First-principles data

Compound; Symmetry; System; expt.; Theory; Remark; Result
Ge2Pd3Ru3Si; Amm2, orthorhombic; -; -; DFT-PBEsol; -; average volume per atom 14 Å3/atom
PdW8; I4/mmm, tetragonal; -; -; HISS; -; mean density of states in a window of roughly ±0.2 eV centred on EF 0.487 states/eV per atom
Br2CdF2Rb2; I4/mmm, tetragonal; -; -; DFT-PBEsol; -; average volume per atom 25 Å3/atom
AgAlO2; P63/mmc; +0.75% biaxial strain in the (11-20) plane; -; DFT-PBEsol; -; low-frequency dielectric constant 11
CuNiRuTa; Pmmm, orthorhombic; -; -; DFT-r2SCAN; doubtful; mean magnitude of the group velocity on the Fermi surface 3.612 10⁵ m/s
Mn2RuTi3; P4/mmm, tetragonal; -; -; PBEsol+DMFT; -; "highest long-lived on-site d-electron moment in the paramagnetic (PM) phase 0.476 Bohr magnetons; largest instantaneous d-shell magnetic moment 1.958 Bohr magnetons; mass enhancement m*/m 1.384"
C5Mo2Si3; R3m, rhombohedral; under biaxial strain of -1% in the (0001) plane; -; DFT-PBEsol; -; lowest zone-centre optic mode frequency (negative when imaginary) 68.46 cm^-1
Cu2GaO4Sc; P-3m1, trigonal; superlattice with 1/1 periodicity; -; PET-MAD-S 1.6 (machine-learned potential); -; "GH 56.05 GPa; Hill Young's modulus EH 150.2 GPa; maximum phonon frequency at Γ (simulation cell) 746.5 cm^-1; Hill-averaged Poisson ratio 0.340; speed of sound (longitudinal, polycrystalline) 6.561 km/s; polycrystalline transverse sound velocity 3.231 km/s"
Bi2O6Sr; P-31m, trigonal; -; volume 15.77 Å³/atom (diffraction); DFT-PBEsol; -; average volume per atom 16 Å3/atom
CaGePRh2; I4mm, tetragonal; -; -; DFT-PBEsol; -; formation energy per atom -1.0 eV/atom
Cd4SSe3; Pm; +0.8% biaxial strain in the (001) plane; -; PET-OMat-S (machine-learned potential); -; "strain-induced change in total energy 0.840 meV per atom; average in-plane normal stress (+ tensile, − compressive) 0.565 GPa"
zircon lutetium orthovanadate; -; -; -; DFT-r2SCAN; -; formation energy per atom -3.3 eV/atom